{"compound": "monoclinic C₆H₈N₂O₂", "space_group": "P2₁/c", "system": "6 GPa", "method": "DD-PBE0", "calculated energy band gap [eV]": 3.77}
{"compound": "monoclinic AsBiO₂Sr₂Te₃", "space_group": "Cm", "method": "SevenNet-l3i5 (machine-learned potential)", "cell volume per atom [Å³/atom]": 27.7}
{"compound": "tetragonal cobalt disilicide", "space_group": "I4/mcm", "method": "r2SCAN meta-GGA", "electronic density of states near the Fermi level (within about 0.2 eV) [states/eV per atom]": 0.328}
{"compound": "orthorhombic Au₂V", "space_group": "Cmcm", "system": "+2.4% (010) biaxial strain", "lab value": "unstrained Au2V (Cmcm): volume = 15.93 Å³/atom (diffraction)", "method": "DFT (PBEsol)", "cell volume per atom [Å³/atom]": 16.5}
{"compound": "monoclinic Br₂ClCs₂INi", "space_group": "Pm", "method": "r2SCAN meta-GGA", "elastic Debye temperature θD [K]": 119.9}
{"compound": "α2-trititanium aluminide", "lab value": "band gap = 0 eV (metallic, no gap)", "method": "HSE06 hybrid DFT", "calculated energy band gap [eV]": 0.00}
{"compound": "copper aluminate spinel", "method": "HSE12", "remark": "doubtful: the run may have ended in a false, metastable or unconverged electronic or spin state", "calculated energy band gap [eV]": 0.00}
{"compound": "hexagonal AuGaSc", "space_group": "P6̄m2", "method": "DFT-LDA", "electronic density of states near the Fermi level (within about 0.2 eV) [states/eV per atom]": 0.659, "mean Fermi velocity ⟨vF⟩ [10⁵ m/s]": 4.439}
{"compound": "tetragonal N₅OTa₆", "space_group": "I4/mmm", "method": "r2SCAN meta-GGA", "E_form [eV per atom]": -1.12}
{"compound": "rhombohedral Cr₃GaSe₈Ti", "space_group": "R3m", "system": "all spins aligned parallel", "method": "AM05", "electronic density of states near the Fermi level (within about 0.4 eV) [states/eV per atom]": 0.266, "spin polarization near EF [%]": 79.78, "max. atomic spin moment ms [μ_B]": 2.840}
{"compound": "orthorhombic ordered Ta₀.₁₂₅Nb₀.₈₇₅", "space_group": "Immm", "system": "constrained to the TaMo₇ lattice", "method": "r2SCAN meta-GGA", "electronic density of states near the Fermi level (within about 0.2 eV) [states/eV per atom]": 1.260}
{"compound": "tetragonal Au₄MnTiZn₂", "space_group": "P4/mmm", "method": "DFT-LDA", "electronic density of states near the Fermi level (within about 0.2 eV) [states/eV per atom]": 0.592, "spin polarization near EF [%]": -4.43, "max. atomic spin moment ms [μ_B]": 3.965}